Computed values

SnPbSi6C4Ge4 (Amm2) | DFT-PBEsol | heat of formation 0.3 eV/atom
Hf3ZrSe3Te5 (P3m1) | HSE06+D3(BJ) | average DOS within approximately ±0.4 eV of the Fermi level 0.152 states/eV per atom
AgInSeTe (R3m), -1.2% biaxial strain in the (0001) plane | LAK | average DOS within approximately ±0.2 eV of the Fermi level 0.230 states/eV per atom | mean Fermi speed 3.125 10⁵ m/s
ZrSnSe2S2 (P-4) | DFT-r2SCAN | cell length a 5.943 Å | c 10.65 Å | ρ 3.813 g/cm^3 | average nearest-neighbour interatomic distance 2.466 Å | shortest Se–neighbor distance in the first coordination shell 2.543 Å | maximum first-shell Se–neighbour separation r_max 2.551 Å
LaY2ScP4 (Imma), ε_biax = -1.5% in the (001) plane | DFT-r2SCAN | maximum first-shell Sc–neighbour separation r_max 2.849 Å | perpendicular strain ε⊥ along the (001) normal 0.910 %
Y6MoO12 (R-3) | MACE-MPA-0+D3(BJ) (machine-learned potential) | elastic stiffness constant C44 68.42 GPa | polycrystalline Poisson's ratio ν (Hill average) 0.305 | longitudinal wave velocity of the polycrystalline aggregate 6.592 km/s | isotropic aggregate VS 3.489 km/s | θD^el 485.4 K
CeCuPb (P63/mmc) | DFT-PBEsol | cell length a 4.624 Å | c 7.438 Å | ρ 9.908 g/cm^3 | average nearest-neighbour interatomic distance 2.864 Å
Hf2TiS4Se2 (P3m1) | PET-MAD-S 1.6+D3(BJ) (machine-learned potential) | heat of formation -1.7 eV/atom
Ba3Sn5 (Cmcm), +2% biaxial strain in the (001) plane | PBEsol+D3 | cell volume per atom 34 Å^3/atom [experiment: unstrained Ba3Sn5 (Cmcm): volume = 34.51 Å³/atom (diffraction)]
Hf3W2C2N3 (R3m) | DFT-HSE06 | calculated bandgap energy 0.0 eV
CeGa (Cmcm) | PET-OMat-S (machine-learned potential) | cell volume per atom 26 Å^3/atom
LuInCl6 (C2) | HSE06+D3 | cell volume per atom 29 Å^3/atom
VTiTaSi3 (Imm2) | rev-vdW-DF2 | heat of formation -0.2 eV/atom
Cr2OTeBr2 (Pmmn), at 1 GPa | DFT-PBEsol | total magnetic moment per atom 1.0 Bohr magnetons per atom
FeTe (P63/mmc) | DFT (LDA) | total magnetic moment per atom 0.6 Bohr magnetons per atom
Ge2Sn7C3 (Cm) | PET-MAD-S 1.6 (machine-learned potential) | isotropic shear modulus μ (Hill approximation) 14.67 GPa | Young's modulus (Voigt–Reuss–Hill average) 40.09 GPa | polycrystalline Poisson's ratio ν (Hill average) 0.366 | longitudinal wave velocity of the polycrystalline aggregate 3.313 km/s | isotropic aggregate VS 1.521 km/s | θD^el 181.9 K